Measurements on LaCu2Si2 (I4/mmm) find a band gap of 0 eV (ThCr2Si2 type, a metal, no gap).
Q: What does r²SCAN give for LaCu2Si2 (lanthanum copper silicide) (#139)?
A: The calculated band gap is 0.00 eV.

Q: What does r²SCAN give for BaPdP (P63/mmc)?
A: The volume is 24.4 Å³/atom.

Q: What does PBE give for the (01-12) surface of BaTh2N3 (barium thorium nitride) (#164)?
A: The work function is 2.00 eV.

Task: estimate the the study of doping limits (r2SCAN+rVV10, against HSE06's band edges) result for CsCdSbSe3 (#14).
Answer: n-type doping limit below the conduction-band bottom 0.76 eV

Task: estimate the PBE hop and exchange barriers with kinetic Monte Carlo result for Au on Pd(100), at 350 K and 0.2 ML/s.
Answer: atoms swapped into the seed 0.0 %

Task: estimate the r2SCAN+rVV10 result for CsPaO3 (R-3).
Answer: calculated band gap 3.94 eV

Experiment gives YVO4 (I41/amd) a volume of 13.28 Å³/atom (diffraction).
Q: What does r²SCAN give for yttrium vanadate (#141)?
A: The volume is 13.3 Å³/atom.

Q: What does rev-vdW-DF2 give for Sn2SeS (#11)?
A: The volume is 26.0 Å³/atom.

Q: What does r²SCAN give for Ca3ScGe4 (calcium scandium germanide) (#25)?
A: The volume is 23.0 Å³/atom.

Q: What does our DFT code (PBEsol) give for SiO2: α-quartz with 1 C and 3 N added, and 2 O removed, structure 96a2f7?
A: The energy from the start is -0.08 eV.

Q: What does PBE give for the (111) surface of intermetallic CaAu (#221)?
A: The work function is 3.04 eV.

Q: What does VASP (PBE) give for VV⁰ in 3C-SiC with back Sn at (−2, −2, −2)% strain?
A: The zero-field splitting D is 1789 MHz and the rhombic splitting E is 73.4 MHz.

Task: estimate the PBEsol line-up and work functions (HSE06 valence edge cancels) result for Ca/BeTe(2 ML)/Ge(110).
Answer: pinning slope S 0.14

Q: What does HSE06+D3 give for Zn2ZrON2 (#156)?
A: The energy above competing phases is 75 meV/atom.

Q: What does r²SCAN give for PbTiF6 (R-3m)?
A: The formation energy is -3.28 eV/atom.

Task: estimate the DFT code (r2SCAN) result for GeSi grown at 700 °C with 5% Si and Ga doping of 10^19.9 cm⁻³ (remark: an upper limit).
Answer: log10 of the compensating charge per cm³ 12

Q: What does r²SCAN give for HfO2: the (−111) surface of monoclinic HfO2 with 2 Cl, 2 F and 2 H added, structure a672a1?
A: The energy from the start is -3.08 eV.

When K2Sn2O3 (rhombohedral, R-3m) is measured, the density is 3.98 g/cm³.
Task: estimate the r²SCAN result for K2Sn2O3 (I213).
Answer: density 4.13 g/cm³, energy above competing phases -54 meV/atom and cohesive energy 3.98 eV/atom

When Dy (P63/mmc) is measured, the work function is 3.2 eV.
Q: What does r²SCAN give for the (100) surface of Dy (Im-3m)?
A: The work function is 2.79 eV.

Q: What does r2SCAN+rVV10 give for CsTl3Cl4 (cesium thallium chloride) (#229)?
A: The formation energy is -1.47 eV/atom.

Q: What does r²SCAN give for CmCrGe3 (#194)?
A: The volume is 18.8 Å³/atom.

Q: What does HSE06, with the vacuum from r2SCAN+rVV10 give for the (0001) surface of CdBr2 (R-3m)?
A: The ionisation energy by HSE06 is 7.99 eV and the electron affinity by HSE06 is 3.92 eV.

Q: What does r²SCAN give for the (112) surface of ThRhP (thorium rhodium phosphide) (#109)?
A: The adsorption energy of whole CH4 in r2SCAN is -0.21 eV.

When BeTe (F-43m) is measured, the band gap is 2.8 eV (indirect).
Task: estimate the HSE06 result for beryllium telluride (#186).
Answer: calculated band gap 2.88 eV

Q: What does r²SCAN give for TmCuSi (thulium copper silicide) (#194)?
A: The formation energy is -0.73 eV/atom.

Task: estimate the r2SCAN+rVV10 result for LiAg2TaS4 (I-42m).
Answer: formation energy -0.77 eV/atom

Task: estimate the r²SCAN result for Li2ZnO2 (P42/nmc).
Answer: formation energy -1.82 eV/atom

Task: estimate the PBE result for intermetallic PdCu3 (#225).
Answer: formation energy -0.06 eV/atom

Task: estimate the r²SCAN result for TiPtSi (titanium platinum silicide) (#62).
Answer: formation energy -1.07 eV/atom

Task: estimate the r²SCAN result for YTaC2 (P4/nmm).
Answer: formation energy -0.46 eV/atom

Q: What does r²SCAN give for ScZrAl6 (Fm-3m)?
A: The net magnetic moment is 0.00 μB/atom.

Q: What does HSE06 give for AuTh2N2H (R3m)?
A: The calculated band gap is 2.09 eV.